{"compound": "TaYO4", "space_group": "C2/m, #12", "system": "-3% uniaxial strain parallel to [100]", "method": "PET-OMAD-S (machine-learned potential)", "energy difference ΔE with respect to the unstrained lattice [meV per atom]": 7.619, "uniaxial tensile stress (negative in compression) [GPa]": -5.325}
{"compound": "ordered Hf0.25Zr0.75O2", "space_group": "I-42m, #121", "system": "+1.5% uniaxial strain parallel to [001]", "method": "GGA-PBE", "a [Å]": 5.104, "unit-cell edge length c [Å]": 10.69, "volumetric mass density [g/cm3]": 6.916, "mean distance to the closest neighbouring atom [Å]": 2.066, "shortest center-to-vertex distance in the Hf coordination polyhedron [Å]": 2.056, "longest Hf bond length in the first coordination shell [Å]": 2.056}
{"compound": "CuAl", "space_group": "P-6m2", "system": "-1.5% uniaxial strain along [0001]", "method": "GGA-PBE", "a [Å]": 2.807, "unit-cell edge length c [Å]": 4.007, "volumetric mass density [g/cm3]": 5.498, "mean distance to the closest neighbouring atom [Å]": 2.577, "shortest center-to-vertex distance in the Al coordination polyhedron [Å]": 2.577, "longest Al bond length in the first coordination shell [Å]": 2.807, "experimental value": "unstrained CuAl (body-centered orthorhombic): density 5.13 g/cm³"}
{"compound": "γ′-NiFe3N", "system": "+1.5% uniaxial strain parallel to [110]", "method": "GGA-PBEsol", "volume [Å3/atom]": 10.4}
{"compound": "MnNb2Si6", "space_group": "C222, #21", "system": "(001) plane strained biaxially by +3%", "method": "r²SCAN", "magnetization M [Bohr magnetons per atom]": 0.19}
{"compound": "NbMoCo6", "space_group": "P-6m2", "system": "-3.6% uniaxial strain along [11-20]", "method": "LDA (VWN)", "average DOS within approximately ±0.2 eV of the Fermi level [states/eV per atom]": 1.046, "max. atomic spin moment m_s [Bohr magnetons]": 0.000}
{"compound": "NbS2Cl2", "space_group": "C2/m, #12", "method": "GLLB-SC", "calculated smallest direct gap [eV]": 2.448}
{"compound": "Bi2Te3", "system": "2D form, uniaxial Δa/a_0 = +3% at fixed transverse dimensions, with a the shortest lattice vector", "method": "HSE06@PBE", "calculated smallest direct gap [eV]": 1.665}
{"compound": "Ti3Mo2N5", "space_group": "I4/mmm, #139", "method": "DFT-LDA", "calculated band-gap energy [eV]": 0.00}
{"compound": "Ge2InGaS5", "space_group": "P3m1", "method": "rev-vdW-DF2", "enthalpy of formation [eV atom⁻¹]": -0.49}
{"compound": "TiAs", "space_group": "P63/mmc", "system": "+2% biaxial strain in the (0001) plane, other dimensions held", "method": "GGA-PBE", "mean distance to the closest neighbouring atom [Å]": 2.602, "shortest center-to-vertex distance in the As coordination polyhedron [Å]": 2.575, "longest As bond length in the first coordination shell [Å]": 2.684}
{"compound": "diamond cubic Si", "space_group": "Fd-3m", "method": "WC", "calculated smallest direct gap [eV]": 2.535, "experimental value": "smallest direct gap 3.37 eV (0 K, at Gamma point)"}
{"compound": "delta-MoN", "space_group": "P63mc, #186", "system": "(0001) plane strained biaxially by -1%", "method": "MACE-MPA-0 (machine-learned potential)", "remark": "doubtful", "energy difference ΔE with respect to the unstrained lattice [meV per atom]": 4.534, "average in-plane stress (tensile positive) [GPa]": -8.086}
{"compound": "ordered AlP0.8As0.2", "space_group": "I-4, #82", "system": "-2.4% uniaxial strain parallel to [001]", "method": "PET-MAD-S 1.6 (machine-learned potential)", "volume [Å3/atom]": 20.8}
{"compound": "cubic HfO2", "method": "vdW-DF-cx+U", "volume [Å3/atom]": 10.6, "experimental value": "volume 11.15 Å³/atom (diffraction)"}
{"compound": "ordered CsCuBr2.5I0.5", "space_group": "Fmm2, #42", "system": "in the Cs2Au2Br5I lattice", "method": "GGA-PBE", "remark": "doubtful", "directionally averaged hole effective mass (harmonic mean) [m₀]": 1.967}
{"compound": "In2Co3", "space_group": "P-3m1, #164", "method": "GGA-PBE", "remark": "not the ground state", "calculated band-gap energy [eV]": 0.00}
{"compound": "BeTeO4", "space_group": "I-4, #82", "method": "GGA-PBEsol", "remark": "doubtful", "directionally averaged hole effective mass (harmonic mean) [m₀]": 2.368}
{"compound": "WNbS3Se", "system": "2D form", "method": "r²SCAN", "average DOS within approximately ±0.2 eV of the Fermi level [states/eV per atom]": 0.476}
{"compound": "Cu4AgPt", "space_group": "Cm, #8", "method": "GGA-PBE", "volume [Å3/atom]": 13.6}
{"compound": "GeO2", "space_group": "P42/mnm, #136", "system": "in the TiO2 lattice", "method": "GGA-PBE", "mean distance to the closest neighbouring atom [Å]": 1.936, "mean bond length between the Ge site and its 6 nearest neighbours [Å]": 1.972}
{"compound": "Rh6EuGeSi3", "space_group": "P-6m2, #187", "method": "PBE+U", "enthalpy of formation [eV atom⁻¹]": -0.79}
{"compound": "ordered Sn1.5Ge0.5SiN4", "space_group": "Pm, #6", "system": "(001) plane strained biaxially by -1.2%", "method": "PBE+D3", "calculated band-gap energy [eV]": 1.28}
{"compound": "Ba2O3", "space_group": "I41md, #109", "method": "MACE-MPA-0 (machine-learned potential)", "volume [Å3/atom]": 19.6}
{"compound": "Ni4NaSb12", "space_group": "Im-3, #204", "method": "PET-OMat-S (machine-learned potential)", "compression modulus [GPa]": 75}
{"compound": "Zr3Si3N8", "space_group": "P-6, #174", "method": "WC", "remark": "doubtful: it includes the strain energy of another functional's geometry", "enthalpy of formation [eV atom⁻¹]": -1.19}
{"compound": "ordered GaSe0.5S0.5", "space_group": "P-6m2, #187", "method": "PET-OMat-S+D3(BJ) (machine-learned potential)", "volume [Å3/atom]": 23.0}
{"compound": "AlCu3Pd3Fe", "space_group": "P-4m2, #115", "system": "(001) plane strained biaxially by +0.8%", "method": "GGA-PBEsol", "relative change in the (001) interplanar spacing [%]": -0.992}
{"compound": "PtCoFeTi", "space_group": "P4mm, #99", "system": "+3% uniaxial strain parallel to [110]", "method": "GGA-PBE", "volume [Å3/atom]": 13.8}
{"compound": "ordered Si0.5Ge2.5N4", "space_group": "Pm, #6", "method": "RPBE", "m_e* [m₀]": 0.32}
{"compound": "ordered W0.75Mo0.25O3", "space_group": "I4mm, #107", "system": "-0.8% uniaxial strain parallel to [001]", "method": "r²SCAN", "remark": "doubtful", "m_e* [m₀]": 0.27}
{"compound": "ZrTi6PtSi8", "space_group": "Pm", "system": "at 2.5 GPa", "method": "r²SCAN", "volume [Å3/atom]": 14.9}